DFT (r2SCAN) gives Mn2ZnP2 (P42/nmc) a computed smallest direct gap of 1.08 eV.
HSE06+D3 gives Mo2(OH)Cl5 (Pm) a V/N of 20.6 A^3/atom.
DFT (r2SCAN) predicts that PdCr2O4 (P-1) has a V/N of 11.1 A^3/atom.
DFT-PBE gives Ti6InSb (Pm-3) a density of 6.05 g/cm3, a decomposition energy ΔE_d (compound minus competing phases) of 7 meV atom⁻¹, a cohesive energy per atom of 4.84 eV per atom and a D(E_F) of 1.68 per eV per atom.
DFT (r2SCAN) gives Gd2O2Te (I4/mmm) a V/N of 19.8 A^3/atom. Experiment gives Gd2O2Te (I4/mmm) a volume of 19.67 Å³/atom (diffraction).
DFT (r2SCAN) predicts that Sr2CoO3F (P-1) has a formation energy from the elements of -2.69 eV per atom.
r2SCAN+rVV10 predicts that Cs3IO2(IO3)2 (Cm) has a formation energy from the elements of -1.05 eV per atom.
r2SCAN+rVV10 predicts that NaLi2As (P-3m1) has a formation energy from the elements of -0.72 eV per atom.
r2SCAN+U gives CsKCo2O5 (R-3m) a density of 3.97 g/cm3.
r2SCAN+rVV10 gives B8Se12S3I6 (P21/m) a computed band gap of 1.43 eV.
PBEsol against the same mixture predicts that Pb2Fe(CN)6 (P-3) (compare: mixture) has a ΔE vs. competing-phase mixture (PBEsol) of 263 meV atom⁻¹.
hybrid DFT (HSE06) gives LiRaSeF (P4/nmm) a computed band gap of 4.12 eV.